First-principles data

We ran PET-OMAD-S (machine-learned potential) on Ba2NBr [C2/m] and found that its mean atomic volume is 28 A^3/atom.
When γ-CuTi [P4/nmm] is calculated with DFT-r2SCAN, the mean atomic volume is 14 A^3/atom. Experiment gives it a volume of 14.22 Å³/atom (diffraction).